| compound | symmetry | case | measured | functional | remark | calculated band gap [eV] |
|---|---|---|---|---|---|---|
| LaYO3 | P-6m2 | -1.6% biaxial strain in the (0001) plane | - | DFT-LDA | - | 1.59 |
| Cd2Mg4Se3Te3 | P3m1 | - | - | HSE | - | 1.58 |
| trigonal Ga₇AlTeSe₇ | P3m1, no. 156 | ε = +1% along [11̄00], all other strain components zero | - | HSE06+D3 | - | 1.48 |
| rhombohedral RbFeF₆ | R3̄, no. 148 | - | - | GGA-PBEsol | doubtful | 1.47 |
| MgSn5O6 | P4mm | at 6 GPa | - | HSE06@PBE | - | 0.35 |
| Fe4PtPdNi2 | Cmmm | at 2.5 GPa | - | HSE | - | 0.00 |
| orthorhombic Mg₃MnO₄ | Pmmm, no. 47 | - | - | TASK | - | 3.88 |
| Sn4SSe6Te | P3m1 | +4.5% uniaxial strain along [11-20] | - | r2SCAN+D3(BJ) | - | 0.00 |
| C4O6 | P21/c | - | - | r2SCAN+D3(BJ) | - | 3.88 |
| tetragonal YSc₂Pd₃ | P4/mmm, no. 123 | 2.5 GPa | - | DFT-LDA | - | 0.00 |
| rhombohedral VWTi₂C₄ | R3̄m, no. 166 | - | - | GGA-PBEsol | - | 0.00 |
| rhombohedral Hf₃Zr₂C₄N | R3m, no. 160 | - | - | HSE | - | 0.00 |
| hexagonal mercury telluride (HgTe) | P6₃/mmc, no. 194 | 1 GPa | HgTe (phase not stated) at ambient pressure: band gap 0.0 eV (zero-gap material) | HISS | doubtful: it relaxed to a cell whose proportions differ from the given one's by over 8% | 0.00 |
| tetragonal Mg₂AuAlTe₄ | I4̄2m, no. 121 | - | - | GGA-PBEsol | - | 1.17 |
| LaGaN2 | P3121 | - | - | GGA-PBEsol | - | 2.63 |
| In5GaP3Sb3 | P3m1 | - | - | SG4 | - | 0.00 |
| cubic Ir₇Sn | Fm3̄m, no. 225 | uniaxial [110] strain of +2.4% | - | HSE12 | - | 0.00 |
| β-indium monoselenide | - | 0.5 GPa | InSe (P63/mmc) at ambient pressure: band gap 1.28 eV | GW (G0W0@r2SCAN) | - | 1.45 |
| monoclinic potassium fluoroselenite (KSeO₂F) | P2₁/m, no. 11 | - | - | PBEsol0 | - | 5.54 |
| monoclinic C₆H₄BrNO | P2₁, no. 4 | 2 GPa | - | HSE06+D3 | - | 2.57 |
| SnPtNi6 | P4/mmm | - | - | PBEsol+DMFT | - | 0.00 |
| trigonal In₆P₃AsSb₂ | P3m1, no. 156 | uniaxial [0001] strain of +2% | - | M06-HF | - | 4.07 |
| TiWS2Se2 | P-3m1 | - | - | HSE03 | - | 0.00 |
| triclinic C₆H₅BrN₂ | P1̄, no. 2 | - | - | HSE06+D3(BJ) | doubtful: the cell isn't fully relaxed | 3.01 |
| ScTiTaO6 | P-31c | - | - | HSE | - | 4.66 |
| rhombohedral Mn₂Cl₂BrI | R3m, no. 160 | uniaxial [0001] strain of +0.5% | - | HSE | - | 2.90 |
| monoclinic MgZn₂Cl₆ | C2/m, no. 12 | -0.75% equibiaxial strain in (001) | - | HSE | - | 5.96 |
| SnHg3S4 | P-43m | +1% biaxial strain in the (001) plane | - | evGW0@PBEsol | - | 0.89 |
| orthorhombic CoNiAg₆ | Cmmm, no. 65 | - | - | GGA-PBEsol | - | 0.00 |
| triclinic PF₄ | P1, no. 1 | - | - | HSE06+D3(BJ) | - | 7.32 |
| tetragonal Na₃NbO₈ | I4̄2m, no. 121 | - | - | HSE | - | 4.64 |
| monoclinic Sn₂Ge₂SeTe₃ | Pm, no. 6 | - | - | r2SCAN+rVV10 | - | 0.46 |